DFT results

Formula	Symmetry	System	experimental value	Theory	Work function [eV]
FeCo3	P4/mmm	(001) surface, ending in Fe over Co	-	r²SCAN	4.91
Mn-Fe-Al compound MnFeAl<sub>4</sub>	P4/mmm, #123	(001) face, Al-terminated, with Fe beneath	-	r²SCAN	3.34
copper vanadium oxide CuVO<sub>3</sub>	Im-3, #204	(111) face, terminated by Cu<sub>2</sub>O<sub>2</sub> (out of Cu<sub>4</sub>O<sub>6</sub>), with 3 O beneath	-	r²SCAN	5.67
μ-Nb<sub>7</sub>Co<sub>6</sub>(01-12)	-	NbCo<sub>2</sub>-terminated, with Nb beneath	-	r²SCAN	4.37
LaB<sub>2</sub>C<sub>2</sub>(100)	P4/mbm, #127	La-terminated, with B beneath	-	r²SCAN	2.13
ScZr2Ru3	P4/mmm	(100) surface, ending in 3 Ru over ScZr2	-	r²SCAN	4.13
niobium oxide Nb<sub>3</sub>O<sub>5</sub>	Cc, #9	(102) face, Nb<sub>3</sub>O<sub>5</sub>-terminated, with Nb<sub>3</sub>O<sub>5</sub> beneath	-	r²SCAN	4.16
lanthanum antimonide La<sub>5</sub>Sb<sub>3</sub>	P6<sub>3</sub>/mcm, #193	(10-10) face, LaSb-terminated, with La beneath	-	r2SCAN+rVV10	2.73
hafnium vanadium germanide HfVGe	I4/mmm, #139	(103) face, V-terminated, with Ge beneath	-	r²SCAN	4.06
TbCu4Al8	I4/mmm	(110) surface, ending in 2 Al over 2 Al and 2 Cu	-	r²SCAN	4.43
lanthanum iridium tin phosphide LaIr<sub>2</sub>SnP	P4/nmm, #129	(001) face, terminated by a half layer of La, with Sn beneath	-	r²SCAN	2.88
Y-Ru-In compound Y<sub>6</sub>Ru<sub>2</sub>In	Immm, #71	(011) face, In-terminated, with Y beneath	-	r²SCAN	3.48
copper magnesium iron oxide Cu<sub>3</sub>MgFe<sub>2</sub>O<sub>8</sub>	R-3m, #166	(10-11) face, Fe-terminated, with 3 O beneath	-	r²SCAN	5.65
scandium manganese rhodium boride Sc<sub>2</sub>MnRh<sub>5</sub>B<sub>2</sub>	P4/mbm, #127	(100) face, B-terminated, with Rh beneath	-	r²SCAN	4.77
La-Cu-Zn compound LaCuZn<sub>2</sub>	Cmcm, #63	(001) face, LaCu-terminated, with Zn beneath	-	r²SCAN	2.48
titanium tantalum carbide TiTaC<sub>2</sub>	R-3m, #166	(10-11) face, C-terminated, with Ta beneath	-	r²SCAN	5.31
C40 VSi<sub>2</sub>(10-11)	-	terminated by 2 Si, with Si beneath	VSi2 (P6222): work function 3.2 eV (298 K)	r²SCAN	5.10
W-Mo-Al compound WMo<sub>2</sub>Al	Ama2, #40	(011) face, terminated by a half layer of Mo, with Mo<sub>2</sub>Al beneath	-	r²SCAN	4.21
titanium molybdenum carbide Ti<sub>5</sub>MoC<sub>6</sub>	C2/m, #12	(131) face, Ti<sub>5</sub>MoC<sub>6</sub>-terminated, with Ti<sub>5</sub>MoC<sub>6</sub> beneath	-	r²SCAN	4.03
Gd-In compound GdIn<sub>3</sub>	Pm-3m, #221	(111) face, GdIn<sub>3</sub>-terminated, with GdIn<sub>3</sub> beneath	-	r²SCAN	3.96
PtTe2	P-3m1	(0001) surface, ending in Te over Pt	PtTe2 (1T, P-3m1): work function 4.65 eV (single crystal, (001) face, ultraviolet photoelectron spectroscopy)	r2SCAN+rVV10	4.50
TaNi3Pt4	I4/mmm	(001) surface, ending in Ni over Ni	-	r²SCAN	4.53
barium calcium antimonide BaCaSb<sub>4</sub>	Pm, #6	(10-2) face, Sb-terminated, with CaSb beneath	-	r2SCAN+rVV10	3.82
La3Se4	I-43d	(211) surface, ending in Se over La	-	r2SCAN+rVV10	3.12
titanium gallium carbide Ti<sub>5</sub>Ga<sub>2</sub>C<sub>3</sub>	R-3m, #166	(10-11) face, Ga-terminated, with Ti, Ti, C, C and Ti beneath	-	r²SCAN	3.90
W-Ga compound W<sub>2</sub>Ga<sub>5</sub>	P4/mbm, #127	(100) face, terminated by a half layer of Ga, with Ga and Ga beneath	-	r²SCAN	4.79
HfZrN	P3m1	(10-10) surface, ending in Zr over N	-	r²SCAN	3.67
Sr-Pd-Cu-Sn compound Sr<sub>2</sub>Pd<sub>3</sub>CuSn<sub>4</sub>	P-4m2, #115	(100) face, SrPd<sub>2</sub>Sn<sub>2</sub>-terminated, with SrPdCuSn<sub>2</sub> beneath	-	r²SCAN	3.90
LaV2Al20	Fd-3m	(111) surface, ending in 3 Al over 3 Al and 6 Al	-	r²SCAN	4.47
NbRuP	Pnma	(001) surface, ending in Nb over P	-	r²SCAN	3.96
Cr-Ru-Al compound CrRu<sub>6</sub>Al<sub>5</sub>	Cmmm, #65	(010) face, Ru<sub>2</sub>Al<sub>2</sub>-terminated, with CrRu<sub>2</sub>Al beneath	-	r²SCAN	4.68
Zr6MnSe2	P-62m	(0001) surface, ending in Zr3Mn over Zr3Se2	-	r²SCAN	3.67